Calculated properties

rutile TiO2 [P42/mnm], +2.4% biaxial strain in the (001) plane, other dimensions held by DFT-PBEsol → minimum optical phonon frequency ω_min at the Γ point (imaginary modes negative) -129.3 cm-1, ε∞ (isotropic average) 7.896, static refractive index n(0) averaged over directions 2.810 [experiment: unstrained TiO2 (rutile, P42/mnm): electronic permittivity = 7 (single crystal, direction not clearly stated), refractive index = 2.903 (at 589 nm, higher of two principal indices)]
WMo3S8 [P-6m2], +2% biaxial strain in the (0001) plane by HSE06@PBE → theoretical VBM–CBM gap 1.12 eV
Ca2TiVO6 [#123] by LDA+U → DOS within ~0.2 eV of EF 0.157 states/eV per atom, spin polarization near EF 99.99 %, maximum atom-resolved spin moment 1.019 μ_B
NbWO5 [Amm2] by DFT-r2SCAN (remark: doubtful: it includes the strain energy of another functional's geometry) → ΔHf -2.51 eV atom⁻¹
Pd3Ag3Sn2 [#25] by PET-OMat-S (machine-learned potential) → atomic volume 17.7 Å^3/atom
Sc2O2Se [I4/mmm], at 15 GPa by DFT-PBE → atomic volume 13.3 Å^3/atom
PbSi3C3Sn [#156], +4.5% shear strain between [1-100] and [0001] by r2SCAN+rVV10 → DOS within ~0.2 eV of EF 0.183 states/eV per atom
HfSSe [#156] by PBE+D3(BJ) → unit-cell edge length a 3.655 Å, length of lattice vector c 5.926 Å, crystallographic density Dx 7.011 g/cm3, mean nearest-neighbour distance 2.579 Å, d_min(Hf–first shell) 2.534 Å, largest Hf–ligand distance in the first coordination shell 2.668 Å
rock-salt ZrN, +1.5% biaxial strain in the (001) plane by MACE-MPA-0 (machine-learned potential) → atomic volume 12.5 Å^3/atom [experiment: unstrained ZrN (Fm-3m): volume = 11.99 Å³/atom (diffraction)]
ZrTi2N3 [#71], -0.5% biaxial strain in the (010) plane by DFT-PBE → unit-cell edge length a 3.077 Å, length of lattice vector b 4.399 Å, length of lattice vector c 9.241 Å, crystallographic density Dx 6.079 g/cm3, mean nearest-neighbour distance 2.136 Å, d_min(Zr–first shell) 2.200 Å
MgSnN2 [P3m1], -1% biaxial strain in the (0001) plane by DFT-PBE → theoretical VBM–CBM gap 0.00 eV [experiment: unstrained MgSnN2 (alloy, Fm-3m): band gap = 2.3 eV]
Na2FeO2F [#164] by PBE+U → maximum atom-resolved spin moment 4.280 μ_B